Simulation summary

1. Ge3Se4O2 in P1, triclinic: PBEsol longitudinal sound velocity vl (polycrystalline) 3.358 km/s, transverse elastic wave velocity in the polycrystal 1.973 km/s, Debye temperature ΘD from the average sound velocity 230.6 K
2. ordered Ga0.5Al0.5N in P3m1, trigonal: PBEsol atomic volume 10.9 Å^3/atom
3. Ti3NbMoGa3 in P4mm: SevenNet-l3i5 (machine-learned potential) (remark: doubtful: it relaxed to a cell whose proportions differ from the given one's by over 8%) K0 137 GPa
4. Hf4CoZn in P4/mmm: PBEsol computed energy band gap 0.00 eV
5. Ca4OS3 in Pmn21, orthorhombic: DD-RSH-CAM computed minimum direct band gap 4.920 eV
6. BaSrAl2Ga2O8 in P-3, trigonal, -0.5% equibiaxial strain in (0001): PBEsol (remark: without LO-TO splitting) maximum zone-center phonon frequency (no LO-TO splitting) 892 1/cm
7. calcium platinum germanide CaPtGe in Imm2, orthorhombic, at 1.5 GPa: HSEsol atomic volume 19.0 Å^3/atom; vs expt.: CaPtGe (Pnma) at ambient pressure: volume = 19.59 Å³/atom (diffraction)
8. vacancy-ordered double perovskite cesium zirconium bromide: PBEsol (remark: doubtful) average electron effective mass 1.48 m_0
9. Nb-W-V compound NbW5V2 in I4/mmm, tetragonal: rMS-RPBEl near-Fermi-level density of states (DOS, window half-width ≈ 0.2 eV) 0.522 states/eV per atom
10. In3Al2P4As in Imm2: PBEsol (remark: doubtful) total (electronic + ionic) dielectric constant 12.8
11. AgCd2AlTe4 in I-42m, +3% biaxial strain in the (001) plane, other dimensions held: DD-RSH-CAM computed minimum direct band gap 1.731 eV
12. NbRu3 in I4/mmm, on the lattice of NbAl3: PBEsol near-Fermi-level density of states (DOS, window half-width ≈ 0.2 eV) 1.281 states/eV per atom, average vF 3.749 10⁵ m/s, Drude plasma energy ħω_p averaged over directions 6.414 eV, ħω_p,ab 5.988 eV, c-axis Drude plasma frequency 7.190 eV, direction-averaged ρλ 5.513 10⁻¹⁶ Ω m²
13. In4NP2As in Cm: mBEEF computed energy band gap 0.00 eV
14. Au2AgIn2Sn in P-4m2, -0.75% biaxial strain in the (001) plane: LDA near-Fermi-level density of states (DOS, window half-width ≈ 0.2 eV) 0.332 states/eV per atom
15. cesium sodium calcium fluoride Cs2NaCaF6 in Fm-3m, cubic, at 6 GPa: vdW-DF2 atomic volume 17.1 Å^3/atom
16. Ag4SnSb in P4/mmm, +1% biaxial strain in the (110) plane: HSE06 (remark: doubtful: the k-mesh, or the interpolation on it, may be too coarse) strain energy Es 0.104 meV per atom, mean in-plane normal stress in the tension-positive convention 0.076 GPa
17. Ga4SiGeSe2 in I-4, tetragonal: HSE06 formation energy -0.33 eV per atom
18. Sn3SiCGe3 in Amm2, orthorhombic: PBEsol formation energy 0.46 eV per atom
19. Ti2PdNiZn2In2 in P-4m2, on the lattice of Zr2PdNiZn2In2: r²SCAN lowest zone-center optical phonon frequency (negative if imaginary) -34.06 1/cm
20. HfCu2 in P6/mmm, +2.25% biaxial strain in the (0001) plane: HSEsol atomic volume 15.1 Å^3/atom
21. Sn2Ge2S3Se in Cm, monoclinic: r²SCAN (remark: doubtful: it relaxed to a cell whose proportions differ from the given one's by over 8%; without LO-TO splitting) maximum zone-center phonon frequency (no LO-TO splitting) 252 1/cm
22. Ir2CuMg in Cmm2: r2SCAN+rVV10+SOC computed energy band gap 0.00 eV
23. rhombohedral arsenic, -1% uniaxial strain parallel to [11-20]: r2SCAN+D3(BJ) (remark: without LO-TO splitting) maximum zone-center phonon frequency (no LO-TO splitting) 262 1/cm; vs expt.: As (R-3m): highest zone-centre phonon = 256 cm⁻¹ (at room temperature, by Raman spectroscopy, on a single crystal)
24. Hg3S2Se in R3m, rhombohedral: PET-OMat-S (machine-learned potential) atomic volume 28.2 Å^3/atom
25. Ca4Pt in Pm-3m: LAK formation energy -0.49 eV per atom
26. Mg-Zr-Mn compound MgZrMn4 in F-43m, cubic: MACE-MPA-0 (machine-learned potential) G_VRH 56.86 GPa, Young's modulus (Voigt–Reuss–Hill average) 150.3 GPa, elastic tensor component C11 213.0 GPa, elastic tensor component C12 104.6 GPa, elastic tensor component C44 58.69 GPa, Poisson's ratio (Voigt–Reuss–Hill average) 0.322
27. Hf4GeC2P in P-6m2, hexagonal: PBEsol resistivity ρ at 300 K 25.8 μΩ cm
28. In5As4Sb in I-4m2: LDA (remark: doubtful: it includes the strain energy of another functional's geometry) formation energy -0.16 eV per atom
29. vanadium niobium tungsten carbide VNbWC3 in I4mm, tetragonal, +1.5% uniaxial strain parallel to [100]: WC near-Fermi-level density of states (DOS, window half-width ≈ 0.2 eV) 0.481 states/eV per atom
30. yttrium aluminum carbide YAlC in Cmcm, orthorhombic: HSE06 atomic volume 16.3 Å^3/atom
31. germanium disulfide in I-42d, tetragonal, +1.5% equibiaxial strain in (001): PBEsol (remark: without LO-TO splitting) maximum zone-center phonon frequency (no LO-TO splitting) 403 1/cm
32. Ti-Al compound TiAl5 in P6322, hexagonal: r²SCAN net magnetization 0.24 μ_B/atom